According to Stillinger-Weber (force field), HgZnSTe [Pmm2] (+0.8% biaxial strain in the (001) plane) (remark: without LO-TO splitting) has a highest optical phonon frequency at Γ of 415 cm-1.
According to PBE+D3(BJ), CdHgPCl [No. 25] (+2.4% biaxial strain parallel to (010), zero out-of-plane strain) (remark: without LO-TO splitting) has a highest optical phonon frequency at Γ of 364 cm-1.
At the DFT (PBEsol) level, HfTi3Si4 [Pm] (+2.4% uniaxial strain along [001]) shows a unit cell dimension a of 5.014 angstrom, a lattice parameter b of 3.621 angstrom, a lattice constant c of 6.724 angstrom, a crystal density of 5.909 g/cm3, a mean NN distance of 2.491 angstrom and a minimum first-shell distance around Si of 2.391 angstrom.
Experiment gives InAs (P63mc) a highest zone-centre phonon of 217.2 cm⁻¹ (nanostructure, 78 K, Raman scattering). At the PET-MAD-S 1.6 (machine-learned potential) level, wurtzite InAs [No. 186] (+2.25% [11̄00]/[112̄0] shear strain) (remark: without LO-TO splitting) shows a highest optical phonon frequency at Γ of 210 cm-1.
At the SevenNet-l3i5 (machine-learned potential) level, SrNb₂C₂ [No. 10] (biaxially strained by +1% in the (010) plane) shows a V/N of 18.2 Å3/atom.
At the DFT (r2SCAN) level, CaSn₃Se₂S₂ [No. 123] shows a V/N of 25.7 Å3/atom.
In experiments on RuO2 (P42/mnm), the volume is 10.46 Å³/atom (diffraction). At the DFT (r2SCAN) level, RuO2 [P42/mnm] shows a V/N of 10.4 Å3/atom.
According to DFT (r2SCAN), Na₃Bi₂ [No. 15] (under uniaxial strain of -2.4% in the [100] direction) (remark: doubtful) has an electronic DOS in a window of about ±0.2 eV centered on the Fermi energy of 0.279 states/eV per atom.